First-principles data

| compound | symmetry | case | method | remark | result | measured |
|---|---|---|---|---|---|---|
| aluminum indium gallium arsenide AlInGa₄As₆ | Cm, #8 | point defect Ge_As (site 3 of 4), substituted fraction x = 1/18 | DFT (PBEsol) | - | unit cell dimension a 7.030 Å; lattice parameter b 12.15 Å; unit-cell edge length c 7.043 Å; average distance from the dopant site to its 4 nearest neighbors 2.455 Å; relative change in volume per atom 0.127 % | - |
| Ba2CaMoO6 | Fm-3m | - | DFT (PBE) | - | volume 15.1 A^3/atom | volume 14.71 Å³/atom (diffraction) |
| sodium selenide Na₂Se₃ | Cmc2₁, #36 | - | vdW-DF-cx | - | heat of formation -0.67 eV per atom | - |
| ordered Ga₀.₅Al₀.₅P₀.₅As₀.₅ | Pmm2, #25 | point defect V_P⁰ (site 3 of 3), 24-site supercell, all Δμ = 0 relative to the elemental phases | r2SCAN meta-GGA | doubtful: the cells may differ in a second way, such as a distortion that only some of them made, so their differences needn't come from the stated change | E_f 4.00 eV | - |
| HfSnS3O | Cm | - | DFT (PBE) | - | conduction-band effective mass 0.40 m₀ | - |
| cadmium sulfide CdS | Imm2, #44 | point defect In_Cd, -1% (110) epitaxial strain, dopant fraction 1/16 | SevenNet-l3i5 (machine-learned potential) | - | substitutional energy 0.08 eV | - |
| Tb3Al | Pm-3m | (111) surface, 5.5 Å film | DFT (PBE) | - | net spin moment 4.69 μB/atom | - |
| indium gallium nitride In₂GaN₃ | Cmc2₁, #36 | (100) surface plane, 5.2 Å thick film | PBE0@PBE | - | CBM depth below vacuum 4.32 eV | - |
| ordered Hf₀.₇₅Zr₀.₂₅Mo₂ | R3m, #160 | - | DFT (PBEsol) | - | unit cell dimension a 5.307 Å; unit-cell edge length c 25.99 Å | - |
| WSeTe | P3̄m1, #164 | - | SCAN | - | calculated minimum vertical band gap 1.457 eV | - |
| ordered Cd₀.₂Hg₀.₄Zn₀.₄Te | Imm2, #44 | - | Stillinger-Weber (force field) | - | incompressibility 47 GPa | - |
| Ga₃TeSe₂ | - | 2D sheet | HSE06@PBE | - | CBM depth below vacuum 3.59 eV | - |
| InGaN2 | P3m1 | (11-20) surface, 10.2 Å film | DFT (PBE) | - | mean NN distance 1.981 Å; slab thickness d between the centres of the outermost atoms 8.866 Å; min. internuclear distance 1.867 Å | - |
| δ-AuSn | P63/mmc | (11-20) surface, 6.5 Å film | DFT (PBEsol) | - | γ_surf 0.83 J/m^2 | - |
| iron sulfide FeS | P4/nmm, #129 | - | PBE+D3(BJ) | - | heat of formation -0.60 eV per atom | FeS (phase not stated): formation enthalpy -100.4 kJ/mol (298 K) |
| ordered Sn₀.₅Si₀.₅O₂ | Cmmm, #65 | (010) surface plane, 9.8 Å thick film | DFT-LDA | doubtful: it includes the strain energy of another functional's geometry | γ_surf 1.55 J/m^2 | - |
| manganese gallium nitride Mn₃GaN | Pm3̄m, #221 | - | MACE-MPA-0 (machine-learned potential) | - | volume 11.0 A^3/atom | - |
| In-Sn compound In₃Sn | Cm, #8 | (010) surface plane, 11.0 Å thick film | PET-OMat-S (machine-learned potential) | - | γ_surf 0.25 J/m^2 | - |
| Ti₃HfCN₃ | R3m, #160 | point defect Nb_Ti (site 1 of 3), +4.5% (0001) epitaxial strain, dopant fraction 1/12 | r2SCAN meta-GGA | - | average DOS within approximately ±0.4 eV of the Fermi level 0.358 states/eV per atom | - |
| Li-Pd-Sn compound LiPd₂Sn | Fm3̄m, #225 | (110) surface plane, 4.5 Å thick film | DFT (PBE) | - | mean NN distance 2.692 Å; slab thickness d between the centres of the outermost atoms 2.816 Å; min. internuclear distance 2.689 Å | - |
| ordered Cd₀.₂Hg₀.₈S | Imm2, #44 | (100) surface plane, 8.3 Å thick film | DFT (PBEsol) | - | γ_surf 0.26 J/m^2 | - |
| Ge₂Si | P1̄, #2 | - | optB88-vdW | - | calculated maximum gap around the Fermi energy 0.324 eV; calculated HOMO-LUMO gap 0.324 eV | - |
| 4H-SiC | - | (101̄0) surface plane, slab thickness 8.0 Å, H-passivated | DFT (PBE) | - | valence band maximum below the vacuum level 4.99 eV | - |
| Zr₂CN | R3̄m, #166 | point defect Oᵢ⁰, 28-site supercell, all Δμ = 0 relative to the elemental phases | DFT (PBEsol) | - | E_f -0.31 eV | - |
| ordered Ge₀.₅Si₀.₅O₂ | P2₁, #4 | - | DFT (PBEsol) | doubtful | mean NN distance 1.678 Å; mean Ge–neighbor distance (4 nearest neighbors) 1.765 Å | - |
| Sn3GeO8 | Cmmm | neutral H interstitial, 24-atom cell, from the pure elements | MACE-MPA-0 (machine-learned potential) | - | E_f 0.03 eV | - |
| Pd-Au compound Pd₅Au₃ | I4/mmm, #139 | - | SevenNet-l3i5 (machine-learned potential) | - | polycrystalline shear wave velocity 1.747 km/s; θ_D^el 231.0 K | - |
| gold arsenide Au₂As₃ | C2/m, #12 | - | PET-OMat-S (machine-learned potential) | - | θ_D^el 166.7 K | - |
| CuPt-ordered GaP₀.₅As₀.₅ | R3m, #160 | (112̄0) surface plane, 5.9 Å thick film | DFT (PBE) | - | CBM depth below vacuum 4.89 eV | - |
| cadmium aluminum chromium sulfide Cd₂AlCr₃S₈ | R3̄m, #166 | - | WC | - | calculated energy band gap 0.74 eV | - |
| elpasolite K₂NaAlF₆ | - | point defect Ag_Na, substituted fraction x = 1/4 | r2SCAN meta-GGA | - | substitutional energy 4.49 eV | - |
| B2 LiHg | - | - | r2SCAN meta-GGA | - | unit cell dimension a 3.290 Å; mass density 9.675 g/cm^3; mean NN distance 2.849 Å; min. internuclear distance 2.849 Å | a = 3.287 Å (CsCl type) |